Calculated properties

According to SevenNet-0 (machine-learned potential), ordered Mg0.25Zn0.75O (space group Cm, monoclinic) has an average volume per atom of 12.4 A^3/atom.
In experiments on CuCl (F-43m), the volume is 19.90 Å³/atom (diffraction). According to DFT-PBEsol, gamma-copper monochloride has an average volume per atom of 18.5 A^3/atom.
According to DFT-PBEsol, Au2CuSn3 (space group P-6m2) has an average volume per atom of 21.1 A^3/atom.
At the DFT-r2SCAN level, Li8SeS3O16 (space group P1, triclinic) shows an average volume per atom of 11.9 A^3/atom.